DFT results

formula	symmetry	case	functional	remark	theoretical bandgap energy [eV]	experiment
tetragonal Hg₄SSeTe₂	I4̄2m	-2.4% uniaxial strain along [110]	HSE06	-	0.00	-
BaO	P63/m	-	DD-r2SCANH	-	3.78	BaO (Fm-3m): band gap 4.2 eV (single crystal)
rhombohedral Si₅Ge₃Sn₂	R3m	at 1 GPa	HSE06	doubtful	0.26	-
tetragonal magnesium boronitride (Mg₃BN₃)	P4/mmm	+1.6% biaxial strain in the (001) plane, other dimensions held	AM05	-	0.24	-
rhombohedral niobium indium carbide (Nb₂InC)	R3m	-	HSE06	-	0.00	Nb2InC (P63/mmc): band gap 0 eV (a metal, no gap)
marcasite-type ruthenium diarsenide	-	-	HSE06	-	0.97	band gap 0.69 eV (powder, temperature-dependent resistivity)
AuIn3Sb2Te2	P-4m2	on the lattice of AgIn3Sb2Te2	HSE06	-	0.00	-
wurtzite BeS	P63mc	at 4 GPa	mBEEF	-	4.30	BeS (F-43m) at ambient pressure: band gap 5.5 eV